Computed values

Within r2SCAN+rVV10, Ga<sub>2</sub>Se<sub>5</sub> (C2) is found to have an incompressibility of 20 GPa.
Within r2SCAN, averaged at 300 K, over all directions, PbCu2SiS4 (P3221) is found to have an avg. m<sub>h</sub>* of 1.25 mₑ.
A (001)-oriented surface of orthorhombic nickel monogermanide (spin-restricted) was studied in r²SCAN, where its surface energy per unit area equals 1.46 J m-2.
Within r2SCAN+rVV10, V<sub>3</sub>O<sub>7</sub>(OH) (P2<sub>1</sub>/m) is found to have a net magnetization of 0.00 μB per atom.
Ba4SbCl5 (Immm) was studied in r²SCAN, where its average volume per atom equals 38.3 Å³ per atom.
dinitrogen oxide (Pnma) was studied in rev-vdW-DF2, where its crystal density equals 1.52 g cm⁻³ and its energy above the lowest-energy combination of other phases equals 190 meV/atom. Experiment gives N2O (solid, Pa-3) a density of 1.605 g/cm³ (78 K).
NaHoTe<sub>2</sub> (R-3m) was studied in r2SCAN+rVV10, where its crystal density equals 5.99 g cm⁻³ and its energy above the lowest-energy combination of other phases equals -109 meV/atom.
Gd<sub>5</sub>Ru<sub>2</sub>O<sub>12</sub> (C2/m) was studied in r²SCAN, where its elongation ratio of the Wulff shape equals 1.19, its Wulff shape flatness equals 1.139, its Wulff area fraction of the main facet family equals 51 %, its weighted surface energy γ̄ (Wulff shape) equals 1.18 J m-2, its formation energy of a 5-nanometer particle equals -2.791 eV/atom and its sphericity of the equilibrium crystal shape equals 0.87.
A (001)-oriented surface of Zr<sub>3</sub>GeO<sub>8</sub> (I-42m) was studied in r²SCAN (remark: on the second side of (001), next to O and Zr), where its r2SCAN E<sub>act</sub> for H<sub>2</sub>_ads dissociation equals 0.75 eV, its DFT-r2SCAN reaction barrier for H<sub>2</sub> dissociation starting from the free molecule and clean surface equals 0.639 eV, its r2SCAN energy of H<sub>2</sub> fragments coadsorbed on neighboring sites equals 0.49 eV and its DFT-r2SCAN transition-state energy for bond cleavage in H<sub>2</sub> equals 0.64 eV.
Within the study of adsorption in HSE06+D4 (starting from r2SCAN+rVV10's structures), a (112)-oriented surface of ordered Cd<sub>0.5</sub>Zn<sub>0.5</sub>S (P-4m2) is found to have a HSE06-D4 adsorption energy of CO of -0.38 eV.
spinel nickel orthogermanate was studied in r2SCAN+U+rVV10, where its crystal density equals 6.08 g cm⁻³ and its energy above the lowest-energy combination of other phases equals -43 meV/atom.
Within r²SCAN, a (0001)-oriented surface of Mg<sub>2</sub>BiN (P6<sub>3</sub>/mmc) is found to have a surface energy per unit area of 0.85 J m-2.
Within r²SCAN, a (10-11)-oriented surface of SrCo<sub>2</sub>Al<sub>9</sub> (P6/mmm) (spin-restricted) is found to have a surface energy per unit area of 1.49 J m-2.
Li<sub>3</sub>BaIn<sub>9</sub> (C2/m) was studied in r²SCAN, where its incompressibility equals 38 GPa.
Within QSGW with the vertex, 1T-ZrSe2 (P-3m1) is found to have a quasiparticle band gap from QSGW including vertex corrections of 1.29 eV and a minimum direct band gap from QSGW with vertex corrections of 2.09 eV. In the lab, it shows a band gap of 1.18 eV and a smallest direct gap of 1.61 eV.
ordered Mg<sub>0.4</sub>Cd<sub>0.2</sub>Zn<sub>0.4</sub>S (Cmc2<sub>1</sub>) was studied in r²SCAN, where its crystal density equals 3.43 g cm⁻³, its energy above the lowest-energy combination of other phases equals 17 meV/atom and its cohesive energy E<sub>c</sub> equals 3.43 eV/atom.